Simulation summary

compound  symmetry  functional  remark  result  measured
Sr2Cu2ZnO2S2  #139  HSE06  -  calculated smallest valence-to-conduction band separation at the same k-point 2.37 eV; calculated fundamental gap including spin–orbit effects 2.27 eV; mass per unit volume 5.39 g/cm³; energy relative to the most stable decomposition products 58 meV per atom  band gap = 2.5 eV
CuTiF6  #2  HSE06  -  calculated smallest valence-to-conduction band separation at the same k-point 4.52 eV  -
BiSbTeSe2  #160  HSE06  -  calculated smallest valence-to-conduction band separation at the same k-point 0.57 eV; calculated fundamental gap including spin–orbit effects 0.12 eV  BiSbTeSe2 (alloy, R-3m): band gap = 0.16 eV (300 K, onset of infrared transmittance); BiSbTeSe2 (tetradymite solid solution, R-3m): band gap = 0.3 eV (77 K, scanning tunneling spectroscopy)
CsPbIBr2  #62  HSE06  -  calculated smallest valence-to-conduction band separation at the same k-point 3.49 eV  -
ZnAl2SiN4  #121  HSE06  -  calculated smallest valence-to-conduction band separation at the same k-point 4.76 eV  -
Ba2La2O5  #62  HSE06  -  calculated smallest valence-to-conduction band separation at the same k-point 3.94 eV; calculated fundamental gap including spin–orbit effects 3.82 eV; mass per unit volume 5.64 g/cm³; energy relative to the most stable decomposition products 56 meV per atom  -
In3AsP2  #9  HSE06  -  calculated smallest valence-to-conduction band separation at the same k-point 1.02 eV; calculated fundamental gap including spin–orbit effects 0.95 eV; mass per unit volume 5.01 g/cm³; energy relative to the most stable decomposition products 4 meV per atom  -
BaCaSn  #62  HSE06  -  calculated smallest valence-to-conduction band separation at the same k-point 0.69 eV; calculated fundamental gap including spin–orbit effects 0.58 eV  -
Gd4PdO7  #2  HSE06  -  calculated smallest valence-to-conduction band separation at the same k-point 2.93 eV  -
NaTbSe2  #166  HSE06  4f levels left out  calculated smallest valence-to-conduction band separation at the same k-point 3.62 eV; calculated fundamental gap including spin–orbit effects 2.47 eV  -
Ba3CaRu2O9  P63/mmc  HSE06  -  calculated smallest valence-to-conduction band separation at the same k-point 2.74 eV  -
Cu4TiS4  #121  HSE06  -  calculated smallest valence-to-conduction band separation at the same k-point 2.77 eV  -